Simulation summary

Calculations on Sc3Co2Ga [P4/mmm] (-3.6% uniaxial strain along [001]) with r2SCAN yield a lattice constant a of 3.235 Å, a lattice constant c of 9.476 Å, a density of 5.400 g/cm³, a mean distance to the nearest neighbour of 2.736 Å, a shortest distance from Ga to its first shell of neighbours of 2.867 Å and a longest distance from Ga to its first shell of neighbours of 3.235 Å.
Calculations on Cd4S5Sn [I4/mmm, no. 139] with r2SCAN yield a lattice constant a of 3.918 Å, a lattice constant c of 27.46 Å, a density of 5.740 g/cm³ and a mean distance to the nearest neighbour of 2.706 Å.
Calculations on HfTiO4 [I41md] with HSE06 yield a lattice constant a of 6.667 Å, a lattice constant c of 6.172 Å, a density of 7.030 g/cm³, a mean distance to the nearest neighbour of 1.961 Å, a shortest distance from O to its first shell of neighbours of 1.926 Å and a longest distance from O to its first shell of neighbours of 2.084 Å. Experiment gives HfTiO4 (Pbcn) a density of 7.21 g/cm³.
With r2SCAN, we obtain for Br4CaInTl [Cm, no. 8] a lattice constant a of 14.07 Å, a lattice constant b of 4.273 Å, a lattice constant c of 9.262 Å, a density of 4.558 g/cm³, a mean distance to the nearest neighbour of 2.976 Å and a β of the conventional cell of 117.4 °.
Calculations on ordered Sn0.25Ge0.75Se0.75Te0.25 [Pm, no. 6] (-2.4% biaxial strain parallel to (001)) with r²SCAN+rVV10 yield a lattice constant a of 4.613 Å, a lattice constant b of 3.852 Å, a lattice constant c of 11.26 Å, a density of 5.820 g/cm³, a mean distance to the nearest neighbour of 2.618 Å and a shortest distance from Ge to its first shell of neighbours of 2.545 Å.
With HSE06, we obtain for In2O3S3Si2 [P1, no. 1] a lattice constant a of 5.534 Å, a lattice constant b of 5.722 Å, a lattice constant c of 6.152 Å, a density of 4.144 g/cm³, a mean distance to the nearest neighbour of 1.909 Å and a shortest distance from Si to its first shell of neighbours of 1.628 Å.
Calculations on As2CaK2Mg [P-4m2, no. 115] with r2SCAN yield a lattice constant a of 4.804 Å, a lattice constant c of 7.757 Å, a density of 2.712 g/cm³ and a mean distance to the nearest neighbour of 3.029 Å.
With r2SCAN, we obtain for Al2B2GaSb5 [R3m, no. 160] (under uniaxial strain of -1.5% in the [0001] direction) a lattice constant a of 4.115 Å, a lattice constant c of 50.11 Å, a density of 5.112 g/cm³, a mean distance to the nearest neighbour of 2.440 Å, a shortest distance from Ga to its first shell of neighbours of 2.565 Å and a longest distance from Ga to its first shell of neighbours of 2.599 Å.
With r2SCAN, we obtain for half-Heusler MgPtSb a lattice constant a of 6.293 Å, a density of 9.091 g/cm³ and a mean distance to the nearest neighbour of 2.725 Å. Experimentally, it has a = 6.263 Å (filled zincblende type).
Calculations on Cs2O5SSe [P1, no. 1] with HSE06 yield a lattice constant a of 5.407 Å, a lattice constant b of 5.809 Å, a lattice constant c of 7.852 Å, a density of 3.359 g/cm³ and a mean distance to the nearest neighbour of 1.921 Å.
Calculations on InAlP2 [P-4m2] (at 1 GPa) with HSE06 yield a lattice constant a of 4.000 Å, a lattice constant c of 11.34 Å, a density of 3.730 g/cm³, a mean distance to the nearest neighbour of 2.432 Å, a shortest distance from In to its first shell of neighbours of 2.516 Å and a longest distance from In to its first shell of neighbours of 2.525 Å.
Calculations on AlAs3GaIn [P3m1, no. 156] (under uniaxial strain of -1.5% in the [0001] direction) with r2SCAN yield a lattice constant a of 4.123 Å, a lattice constant c of 9.956 Å, a density of 4.943 g/cm³, a mean distance to the nearest neighbour of 2.469 Å, a shortest distance from In to its first shell of neighbours of 2.573 Å and a longest distance from In to its first shell of neighbours of 2.614 Å.
Calculations on ordered Ga0.8Al0.2P0.8As0.2 [Imm2, no. 44] (+0.8% biaxial strain parallel to (010)) with r2SCAN yield a lattice constant a of 3.921 Å, a lattice constant b of 3.875 Å, a lattice constant c of 27.70 Å, a density of 3.983 g/cm³, a mean distance to the nearest neighbour of 2.382 Å and a shortest distance from Ga to its first shell of neighbours of 2.373 Å.
With r2SCAN, we obtain for C11b Cr2Al [I4/mmm] (+0.8% biaxial strain in the (110) plane) a lattice constant a of 2.934 Å, a lattice constant c of 8.708 Å, a density of 5.804 g/cm³, a mean distance to the nearest neighbour of 2.438 Å, a shortest distance from Al to its first shell of neighbours of 2.618 Å and a longest distance from Al to its first shell of neighbours of 2.934 Å. In the lab, unstrained Cr2Al (I4/mmm) shows a density of 5.633 g/cm³ (X-ray). In the lab, unstrained Cr2Al (tetragonal MoSi2 type, I4/mmm) shows a = 3, c = 8.65 Å (298 K, powder neutron diffraction).
With r2SCAN, we obtain for zinc-blende Sn0.5Ge0.5 (under 1.5 GPa) a lattice constant a of 6.075 Å, a density of 5.668 g/cm³, a mean distance to the nearest neighbour of 2.631 Å, a shortest distance from Sn to its first shell of neighbours of 2.631 Å, a longest distance from Sn to its first shell of neighbours of 2.631 Å and a change in volume of -2.528 %.
With HSE06, we obtain for AsHSrZn [P3m1, no. 156] a lattice constant a of 4.225 Å, a lattice constant c of 4.849 Å, a density of 5.072 g/cm³, a mean distance to the nearest neighbour of 2.113 Å and a mean distance from As to its 3 nearest neighbours of 2.500 Å.